SevenNet-0 (machine-learned potential) gives RbEuSe2 [R-3m] a lowest optical phonon at the zone centre (negative if imaginary) of 55.84 cm⁻¹.

r²SCAN+D3(BJ) gives C2N2S2Se [Pnma] (+1.2% biaxial strain in the (001) plane) a hole mass (harmonic mean over directions) of 2.328 m_e, an energy relative to the unstrained cell of 0.285 meV/atom and a mean in-plane stress, positive in tension of 0.207 GPa.

DFT-r2SCAN gives Sc4NiPt3Cu4Sn4 [P-43m] (+1% biaxial strain in the (001) plane) a volume of 16.7 Å³ per atom.

DFT-PBEsol gives CoAgCu3 [R3m] (-3% biaxial strain in the (0001) plane) a volume of 11.9 Å³ per atom.

r²SCAN+rVV10 gives Ga3PBi2 [P4/mmm] (on the lattice of In3PBi2) a density of states within about 0.2 eV of the Fermi level of 0.479 states/eV per atom.

DFT-r2SCAN predicts that LaAlS3 [R-3c] (+1.5% uniaxial strain along [1-100]) has a theoretical band gap of 1.77 eV.

DFT-r2SCAN predicts that Ga2S2Se [R-3m] (on the lattice of Sc2S2Se) (remark: doubtful: the gap is so narrow that the bands may be crossed or inverted) has a theoretical band gap of 0.10 eV.

PET-OMAD-S+D3(BJ) (machine-learned potential) predicts that C20H10N2 [P-1] (at 6 GPa) has a volume of 7.8 Å³ per atom. Experimentally, C20H10N2 (P-1) at ambient pressure has a volume of 10.24 Å³/atom (100 K, diffraction).

PBEsol+DMFT gives V2Pt6B [Fm-3m] a largest lasting moment of a d shell in the paramagnet of 2.422 μB and a largest instantaneous moment of a d shell of 2.801 μB.

BEEF-vdW gives C12H12Br2Cl2AuN2 [P-1] (+2.4% uniaxial strain along [100]) a density of states within about 0.4 eV of the Fermi level of 0.091 states/eV per atom.

vdW-DF-C09 predicts that Ni3PtAu2Cu9 [Cm] (remark: doubtful: the smearing may have much effect on the result) has a net magnetic moment of 0.02 μB per atom.

GW (G0W0 from PBEsol) predicts that Ta3NbO10 [Cm] has a theoretical smallest direct gap of 3.221 eV.

DFT-r2SCAN gives Pd3PtTe6 [R3m] a density of states within about 0.2 eV of the Fermi level of 0.353 states/eV per atom.

DFT (LDA) predicts that C4H5N3Se [P-1] has a hole mass (harmonic mean over directions) of 4.041 m_e.

DFT-r2SCAN gives MgZnC [P4_222] a formation energy of 0.33 eV per atom.

HSE06+D3 predicts that C6H10F6N2Si [P2/c] (at 4 GPa) has a volume of 8.2 Å³ per atom. Measurements on C6H10F6N2Si (P2/c) at ambient pressure find a volume of 9.40 Å³/atom (100 K, diffraction).

DFT-r2SCAN predicts that In2GaS [Cmcm] (-1% biaxial strain in the (010) plane) (remark: doubtful) has an energy relative to the unstrained cell of 1.488 meV/atom.

DFT-r2SCAN gives KReBr6 [R-3] (-1% biaxial strain in the (0001) plane) a net magnetic moment of 0.25 μB per atom.

DFT-r2SCAN predicts that Nb2AlC MAX phase (+2.4% uniaxial strain along [11-20]) has a volume of 14.7 Å³ per atom.

DFT-r2SCAN gives In3GaN2As2 [Pmm2] a volume of 20.1 Å³ per atom.

PET-MAD-S 1.6 (machine-learned potential) gives Mg3Pb4S7 [R-3m] an elastic constant C44 of 45.93 GPa, a Poisson's ratio (Hill average) of 0.267, a longitudinal speed of sound in a polycrystal of 4.334 km/s, a transverse speed of sound in a polycrystal of 2.444 km/s and an elastic Debye temperature of 286.1 K.

DFT-PBEsol predicts that Fe4PtPd2Ni3 [P4mm] has a net magnetic moment of 1.37 μB per atom.

rev-vdW-DF2 predicts that TlNiRhCl6 [P-31m] has a largest spin moment on one atom of 1.391 μB.

r²SCAN+D4 predicts that C4H7BrINTe2 [Cc] (at 9 GPa) has a hole mass (harmonic mean over directions) of 1.375 m_e.

HSE06+D3 predicts that CH7N7O4 [Pc] (at 3 GPa) has a theoretical smallest direct gap of 3.429 eV.

TPSS gives Ag7In [Fmmm] (on the lattice of Ag7Al) a density of states within about 0.2 eV of the Fermi level of 0.276 states/eV per atom.

PET-OMat-S (machine-learned potential) gives Pd9InPb2 [P-3m1] a bulk modulus of 129 GPa.

DFT-PBEsol gives NbGe [Immm] (+1.5% uniaxial strain along [100]) a density of states within about 0.2 eV of the Fermi level of 0.300 states/eV per atom, a mean Fermi velocity of 3.227 10⁵ m/s, an energy relative to the unstrained cell of 1.369 meV/atom and a uniaxial stress, positive in tension of 1.991 GPa.

DFT-r2SCAN predicts that SnSi5 [R32] has a density of 3.247 g/cm³, a mean distance to the nearest neighbour of 2.395 Å, a lattice constant a of 6.851 Å, a lattice constant c of 19.56 Å and a mean distance from the Sn site to its 4 nearest neighbours of 2.602 Å.

AM05 gives CaAg2Ge2 [I4/mmm] (+1.5% biaxial strain in the (001) plane) a density of states within about 0.2 eV of the Fermi level of 0.294 states/eV per atom.

PET-OMat-S (machine-learned potential) gives Ce2NOCl [P3m1] (P3m1 order with 50% unlike pairs) an energy relative to the P3m1 order with 100% unlike pairs of 2.254 meV/atom.

DFT-r2SCAN predicts that HfZrPtS6 [P3m1] has a theoretical smallest direct gap of 1.470 eV.